| crystal | space group | observed | method | remark | result |
|---|---|---|---|---|---|
| CaFe2Ta2O9 | Cmc21 | - | PBE+U | - | formation energy -2.78 eV per atom |
| manganese telluride (MnTe) | Cmcm, no. 63 | MnTe (P63/mmc): formation enthalpy = -111.3 kJ/mol (powder, 298 K, calorimetry) | MS2 | doubtful: it includes the strain energy of another functional's geometry | formation energy -0.23 eV per atom |
| lanthanum gadolinium sulfide (LaGd3S6) | P3m1, no. 156 | - | HSEsol | - | total magnetic moment per atom 2.10 μB/atom |
| TaSiGeC | R3m, no. 160 | - | DFT (PBE) | - | mean atomic volume 17.0 A^3/atom |